Computed values

Within a study of an altermagnet's splitting in HSE06 (with r²SCAN's k-mesh correction), As2CuMn2Na (space group I4_1md) (remark: from a coarse k-mesh) is found to have a mean AM spin splitting at the HSE06 level of 0.126 eV.

Within r²SCAN+U, Fe3Li2Mo3O8 (space group C2/m) is found to have a ρ of 5.87 g cm⁻³ and an E_hull (compound itself excluded from the hull) of 154 meV per atom.

Within DFT (PBE), Co2Zn (space group Fd-3m) is found to have a volume per atom of 12.5 Å^3/atom.

Within DFT (PBE), Bi2ClLaO4 (space group P4/mmm) is found to have a volume per atom of 18.4 Å^3/atom.

Within r²SCAN+rVV10, I6Li2Re (space group P-62m) is found to have a maximum local moment m_max of 1.55 μB and a saturation magnetisation μ_0M_s of 0.00 T.

Within DFT (PBE), CeMg5As4 (space group C2/m) is found to have a ρ of 4.04 g cm⁻³, an E_hull (compound itself excluded from the hull) of 50 meV per atom, an atomization energy per atom of 3.08 eV per atom and a density of states at the Fermi energy of 0.68 per eV per atom.

Zn2NI (space group Pnma) was studied in HSE06 hybrid DFT, where its calculated energy gap equals 2.93 eV.

gallium phosphate (space group C2) (gap: HSE06, wavelength: 589, thickness: 500) was studied in r²SCAN with independent particles and HSE06's gap, at 589 nm, where its real part of the refractive index at 589 nm (provided the direct gap exceeds the photon energy) equals 1.47 and its optical birefringence at λ = 589 nm (provided ħω is below the direct bandgap) equals 0.007.

Within r2SCAN meta-GGA, CsMnCl3 (space group R-3m) is found to have a net magnetization of 0.00 μB/atom.

When MnS2 (Pa-3) is measured, the band gap is 2.0 eV (approximate value quoted from Zhou et al.). Within DFT (PBE), manganese disulfide (space group P-4m2) is found to have a calculated energy gap of 0.00 eV.

LiCuSi (space group Immm) was studied in r2SCAN meta-GGA, where its ρ equals 4.24 g cm⁻³, its E_hull (compound itself excluded from the hull) equals 109 meV per atom, its atomization energy per atom equals 3.50 eV per atom and its density of states at the Fermi energy equals 0.21 per eV per atom.

Experiment gives KNO3 (Pnma) a formation enthalpy of -494.5 kJ/mol, or -1.025 eV/atom (298.15 K, National Bureau of Standards evaluation of thermochemical measurements). Within r²SCAN+rVV10, alpha-potassium nitrate (space group Pnma) is found to have an E_f of -1.11 eV per atom.